{"compound": "Li2AlInSeS3", "space_group": "P1", "method": "DFT (r2SCAN)", "static k value": 7.3}
{"compound": "GaPOSe3", "space_group": "P1", "method": "MACE-MPA-0 (machine-learned potential)", "V/N [Å^3/atom]": 25.3}
{"compound": "full-Heusler TiCo2Ge", "system": "biaxially strained by +1% in the (110) plane", "method": "SCAN", "density of states within about 0.2 eV of the Fermi energy [states/eV per atom]": 0.202, "mean carrier speed at the Fermi energy [10⁵ m/s]": 4.476, "degree of spin polarisation around EF [%]": 99.97, "highest spin magnetic moment among all atomic sites [μB]": 1.200}
{"compound": "ReB2 (rhenium diboride)", "space_group": "R-3m", "system": "biaxially strained by +0.8% in the (10-10) plane", "expt.": "unstrained ReB2 (P63/mmc): volume = 9.08 Å³/atom (diffraction)", "method": "BEEF-vdW", "V/N [Å^3/atom]": 9.1}